First-principles data

Q: What does MACE-MPA-0 (machine-learned potential) give for NbAgCo4 [F-43m]?
A: The energy of formation is 0.01 eV per atom.

Q: What does DFT-PBEsol give for Li2GaAlO4 [I-4]?
A: The long-wavelength refractive index (mean over directions) is 1.758 and the birefringence (extraordinary less ordinary index) is 0.033.

Q: What does HSE06+D3 give for ordered Hf0.25Zr0.75Cl2 [R3m]?
A: The highest zone-centre vibration of the computed cell is 349.0 cm⁻¹ and the energy of mixing from ZrCl2 and HfCl2 in the R3m structure is 0.079 meV/atom.

Task: estimate the HSE12s result for Zr2TiSb [P4/mmm].
Answer: calculated band gap 0.00 eV

Q: What does DFT (r2SCAN) give for Ba2Mg4Se5S [C2]?
A: The mean electron mass is 0.43 electron masses.

Q: What does DFT (r2SCAN) give for MgZrTa [Cmme]?
A: The density of states within about 0.2 eV of the Fermi level is 0.935 states/eV per atom, the shear modulus (Hill average) is 33.62 GPa, the Young's modulus (Hill average) is 89.02 GPa, the Drude plasma energy (mean over directions) is 4.043 eV, the resistivity times mean free path, ρλ (mean over directions) is 13.35 10⁻¹⁶ Ω m² and the Poisson's ratio (Hill average) is 0.324.

Task: estimate the hybrid DFT (HSE06) result for VPt3 [Pm-3m] (-2% [111] uniaxial strain).
Answer: volume 14.7 Å³ per atom
In the lab, unstrained VPt3 (Pm-3m) shows a volume of 14.59 Å³/atom (diffraction).

Task: estimate the DFT-PBEsol result for Mg2Hg4SeS5 [Cm] (remark: doubtful: it relaxed to a cell whose proportions differ from the given one's by over 8%).
Answer: volume 24.9 Å³ per atom

Task: estimate the PET-OMAD-S (machine-learned potential) result for Pb4HgS2Se3 [R3m].
Answer: energy of formation -0.29 eV per atom

Q: What does DD-r2SCANH give for RbLiZnO2 [P3m1] (fixed KLiZnO2 cell)?
A: The calculated band gap is 4.95 eV.

Task: estimate the hybrid DFT (HSE06) result for Hf5Pd [P4/mmm].
Answer: calculated band gap 0.00 eV

Task: estimate the rVV10 result for LiSbS [P2_1/m].
Answer: volume 23.9 Å³ per atom

Q: What does DFT-PBEsol give for RbAgH3 [I4/mmm]?
A: The hole mass (harmonic mean over directions) is 0.240 m_e, the shear modulus (Hill average) is 10.43 GPa, the Young's modulus (Hill average) is 26.21 GPa, the elastic constant C11 is 37.57 GPa and the elastic constant C12 is -1.41 GPa.

Q: What does DFT-PBEsol give for Ta2TiNi [P4mm] (on the lattice of Zr2TiNi)?
A: The mean distance to the nearest neighbour is 2.786 Å and the mean distance from the Ta site to its 13 nearest neighbours is 3.016 Å.

Task: estimate the r2SCAN-L result for VFeCoSi [F-43m].
Answer: volume 11.1 Å³ per atom

Task: estimate the DFT (LDA) result for CsI2Cl [R-3m].
Answer: volume 38.4 Å³ per atom